Simulation summary

[MS-PBEl] Ti2V3CN4 [P-6m2]: volume = 9.3 Å³/atom
[SCAN+rVV10] Pb₂CdSnSe₄ [R3m, no. 160], uniaxial [0001] strain of -0.8%: volume = 26.7 Å³/atom
[BEEF-vdW] AuZn5 [P-62m], -1.5% biaxial strain in the (0001) plane: volume = 15.8 Å³/atom
[r2SCAN+D3(BJ)] PdNb₂S₄Se₂ [C2/m, no. 12], uniaxial [010] strain of -1%: volume = 20.0 Å³/atom
[PET-OMat-S (machine-learned potential)] ordered ZnS₀.₄Se₀.₆ [I-4m2, no. 119]: volume = 22.2 Å³/atom
[PET-OMAD-S (machine-learned potential)] YRh₂Sn [I4/mmm, no. 139]: volume = 17.6 Å³/atom
[AM05] B2 NiMn, uniaxial [111] strain of +4.5%: volume = 12.1 Å³/atom; vs measured: unstrained NiMn (Pm-3m): volume = 13.23 Å³/atom (diffraction)
[DFT (r2SCAN)] RuZnGaAl [F-43m, no. 216]: volume = 13.9 Å³/atom
[rVV10] Ge₂As₂S₂Te₃ [R3m, no. 160]: volume = 26.7 Å³/atom
[DFT (r2SCAN)] ordered Cd₀.₅Mg₀.₅S₀.₂₅Se₀.₇₅ [Amm2, no. 38]: volume = 26.6 Å³/atom
[optB88-vdW] AlO [I4/mmm]: volume = 13.3 Å³/atom
[DFT (PBEsol)] RuNiAl₂ [Cmmm, no. 65]: volume = 12.5 Å³/atom
[DFT (PBEsol)] LaEr₂NC₂ [P-3m1, no. 164]: volume = 15.8 Å³/atom
[DFT (r2SCAN)] ordered ZrTe₀.₇₅S₀.₂₅ [Pm, no. 6]: volume = 23.3 Å³/atom
[DFT-LDA] AgGa₂S₃I [Cm, no. 8]: volume = 23.1 Å³/atom
[PET-OMAD-S+D3(BJ) (machine-learned potential)] In5NP4 [R3m]: volume = 22.7 Å³/atom
[HSE12s] KSr₂AsO [P4/mmm, no. 123]: volume = 25.0 Å³/atom
[PET-OMat-S (machine-learned potential)] ordered LiNaSe₀.₅Te₀.₅ [P4mm, no. 99]: volume = 24.4 Å³/atom
[DFT (PBEsol)] MgRh5 [P-62m], +2% biaxial strain in the (0001) plane: volume = 14.2 Å³/atom
[DFT (r2SCAN)] LuSi [Cmcm, no. 63]: volume = 19.8 Å³/atom
[TPSS] Nb3Pd [Cmmm]: volume = 17.0 Å³/atom
[MACE-MPA-0 (machine-learned potential)] pyrite-type PtP₂: volume = 15.9 Å³/atom; vs measured: volume = 15.40 Å³/atom (diffraction)
[DFT (PBEsol)] NaAuBaSe2 [P2/c]: volume = 29.0 Å³/atom
[LAK] rock-salt ScS: volume = 18.3 Å³/atom; vs measured: volume = 17.23 Å³/atom (diffraction)